First-principles data

Crystal; Space group; System; Theory; Remark; Cell volume per atom [Å³/atom]; experiment
monoclinic Ge3Ni6Sc4Sn; Pm; -; DFT-PBEsol; -; 15; -
PtFe6Ni7; P4/mmm; at 4.5 GPa; DFT-PBEsol; -; 11; -
tetragonal CrLi2NaO4; I-42m; at 7.5 GPa; DFT-PBEsol; -; 10; -
cubic boron monoselenide; Fm-3m; -; DFT (LDA); -; 12; -
RbCrSe2; R-3m; -; PET-OMat-S (machine-learned potential); -; 25; -
monoclinic O7PbTi3; P2_1/m; -1% uniaxial strain along [100]; GFN1-xTB (tight binding); -; 11; -
Ba2Zn7Ga; P-4m2; -; optPBE-vdW; -; 23; -
monoclinic AuF5Hg; C2/m; -; SevenNet-0 (machine-learned potential); -; 19; -
tetragonal trisodium hexafluoroaluminate; I4/mmm; at 10 GPa; DFT (LDA); -; 12; Na3AlF6 (P21/c) at ambient pressure: volume 11.72 Å³/atom (diffraction)
monoclinic AgCa2Pd2; C2/c; -; HSE12; -; 22; -
hexagonal AlCo5; P-62m; at 4 GPa; DFT-r2SCAN; doubtful; 11; -
monoclinic Ba2MnO8P2; C2/m; -1.6% biaxial strain in the (001) plane; DFT-HSE06; -; 16; unstrained Ba2MnO8P2 (P21/c): volume 14.89 Å³/atom (diffraction)
monoclinic AsB4GaSb4; Cm; -; DFT-r2SCAN; -; 19; -
tetragonal Al8Au; I4/mmm; -; AM05; -; 16; -
Rh2CoBi; I4/mmm; spins parallel; DFT-r2SCAN; -; 16; -
monoclinic As5PSc6; C2/m; -; DFT-PBEsol; -; 20; -
monoclinic SSeSi; P2_1/c; -; rev-vdW-DF2; -; 25; -
orthorhombic Ni3Si5Ta; Imm2; -; GFN1-xTB (tight binding); doubtful: it relaxed to a cell whose proportions differ from the given one's by over 8%; 15; -
Ca3Bi3As2PS3; Cm; -; DFT-r2SCAN; -; 26; -
tetragonal Ag2CuSe4Si; I-42m; -; vdW-DF-cx; -; 23; -
rhombohedral AlCo4Mn2Sn; R-3m; -; PET-OMat-S (machine-learned potential); -; 12; -
Nb3Si2; P4/mbm; -; DFT-HSE06; -; 16; -
tetragonal Pd5Pt4; I4/mmm; at 2 GPa; DFT-PBEsol; -; 15; -
hexagonal CMnTa; P-62m; -; PET-OMat-S (machine-learned potential); -; 11; -
tetragonal Mg6O2OsS6; I4/mmm; -; PET-OMat-S (machine-learned potential); -; 17; -
tetragonal In2Ni5Sc; I4/mmm; -; DFT-r2SCAN; -; 14; -
cubic HgIr7; Fm-3m; -1.5% biaxial strain in the (111) plane; PET-MAD-S 1.6 (machine-learned potential); -; 15; -
rhombohedral LuOSi; R-3m; -; SevenNet-l3i5 (machine-learned potential); -; 16; -
rhombohedral Br6In2RbY; R3; -1.6% biaxial strain in the (10-10) plane; SevenNet-l3i5 (machine-learned potential); -; 42; -
monoclinic K2SeSnTe; P2_1/m; -; MS2; -; 39; -
orthorhombic Li8O8SnZr; Amm2; -; DFT-HSE06; -; 11; -
trigonal Re3S5Se; P3m1; -; rev-vdW-DF2; doubtful: it relaxed to a cell whose proportions differ from the given one's by over 8%; 18; -